MnNi4Co5 (P3m1) (+1.5% uniaxial strain along [1-100]) was studied in PET-OMat-S (machine-learned potential), where its volume equals 10.9 Å³ per atom. Within DFT (PBEsol), PdCoNi6 (R-3m, rhombohedral) is found to have an average DOS within approximately ±0.2 eV of the Fermi level of 1.562 states/eV per atom, a DOS spin polarization near EF of -68.05 % and a maximum spin magnetic moment on a single atom of 1.881 μ_B. Within PW91, Hf3ZrO8 (I-42m) (-2% uniaxial strain along [001]) (remark: doubtful) is found to have a harmonic mean of the directional hole effective masses of 2.041 m_e. rocksalt titanium nitride was studied in PW91, where its bulk elastic modulus equals 278 GPa. In the lab, TiN (Fm-3m) shows a bulk modulus of 277 GPa. Within PET-OMat-S (machine-learned potential), corundum-type gallium oxide (-2.4% biaxial strain in the (0001) plane) is found to have an energy relative to the unstrained structure of 15.62 meV per atom and an average in-plane stress (tensile positive) of -10.29 GPa. HfTiF8 (P2) was studied in PBE+D3(BJ), where its density ρ equals 4.270 g/cm^3, its mean distance to the closest neighbouring atom equals 1.887 Å, its lattice constant a equals 5.084 Å, its b-axis length equals 6.010 Å, its cell parameter along the c axis equals 5.111 Å and its lattice angle β of the conventional cell equals 109.6 degrees. Within DFT (PBE), YSc2Ga2N5 (R-3m) is found to have a harmonic mean of the directional hole effective masses of 0.634 m_e. PbSrSn2O6 (Fm-3m, cubic) was studied in DFT (PBE), where its bulk elastic modulus equals 144 GPa. Within DFT (r2SCAN), Na2NiCl4 (I41/amd) (spins ferromagnetic) (remark: doubtful) is found to have an average DOS within approximately ±0.4 eV of the Fermi level of 0.398 states/eV per atom and a DOS spin polarization near EF of -100 %. Within PBE+U, TlFe3O6 (P2/c, monoclinic) is found to have a ΔEf of -1.45 eV per atom. Ge3Si3N8 (Pm, monoclinic) (-2.25% uniaxial strain along [010]) was studied in DFT (PBEsol), where its energy relative to the unstrained structure equals 8.401 meV per atom and its σ (uniaxial, tension positive) equals -10.41 GPa. alpha-diplatinum silicide (+1% biaxial strain in the (001) plane) was studied in DFT (PBEsol), where its volume equals 15.4 Å³ per atom. In experiments on unstrained Pt2Si (I4/mmm), the volume is 15.49 Å³/atom (diffraction). Na3Ag2Cl5 (C2/m, monoclinic) (-0.75% uniaxial strain along [001]) was studied in DFT (PBE), where its theoretical electronic band gap equals 2.48 eV. A sheet of SbNbSe4 (+1.5% biaxial strain in its plane) was studied in RPBE, where its theoretical electronic band gap equals 0.00 eV. Within DFT (r2SCAN), Zn3SiGe2N6 (C2/m, monoclinic) is found to have a volume of 9.2 Å³ per atom. Within DFT (r2SCAN), TiZrO4 (Cmmm, orthorhombic) (on the lattice of HfZrO4) (remark: doubtful) is found to have an effective mass of electrons of 1.06 m_e. NiFe (P2/m, monoclinic) was studied in DFT (PBE), where its net magnetic moment μ equals 1.64 μB/atom. Experiment gives Fe0.5Ni0.5 (alloy, Fm-3m) a saturation moment per atom of 1.56 μB (single crystal, 300 K, disordered, volume magnetization). TiV2MoN4 (P3m1, trigonal) (P3m1 order with 4% unlike pairs) was studied in SevenNet-l3i5 (machine-learned potential), where its relative energy vs. the P3m1 ordering with 9% heteroatomic pairs equals 5.609 meV per atom. cubic perovskite SrNbO3 (+1.6% uniaxial strain along [111]) was studied in DFT (PBEsol), where its theoretical electronic band gap equals 0.00 eV. gray antimony (Sb) (at 3 GPa) was studied in DFT (PBEsol) (remark: without LO-TO splitting), where its highest optical phonon frequency at Γ equals 125 cm^-1. Measurements on Sb (R-3m) at ambient pressure find a highest zone-centre phonon of 155.8 cm⁻¹ (single crystal, 7 K, femtosecond pump-probe reflectivity). Within AM05, As (Pm-3m) (remark: doubtful) is found to have an average Fermi velocity of 15.77 10⁵ m/s. Within DFT (PBEsol), kotulskite (palladium monotelluride) (P6_3/mmc, hexagonal) is found to have a ΔEf of -0.38 eV per atom. Measurements on PdTe (P63/mmc) find a formation enthalpy of -39 kJ/mol (298 K). Within HSE06@PBE, HZO (I4_1/a, tetragonal) is found to have a theoretical electronic band gap of 6.30 eV. Within PET-OMAD-S (machine-learned potential), Ga2AlP3 (Cm, monoclinic) (Cm order with 44% unlike pairs) is found to have a volume of 20.2 Å³ per atom.